Task: estimate the r2SCAN+rVV10 result for A15 Mo3Sn(310).
Answer: work function 4.37 eV

Q: What does r2SCAN give for HfMo2 in Fd-3m, no. 227?
A: The formation energy is -0.17 eV per atom.
Measurements on it find a formation enthalpy of -19.2 kJ/mol (powder, high-temperature direct synthesis calorimetry).

Q: What does HSE06 give for C2N2SeS2 in Pnma, no. 62?
A: The computed band gap is 3.15 eV.

Task: estimate the RPBE result for Mg2PdAg in P4/mmm.
Answer: adsorption energy of H by RPBE 0.093 eV, adsorption energy of CO by RPBE -0.35 eV and adsorption energy of H less that of CO by RPBE 0.44 eV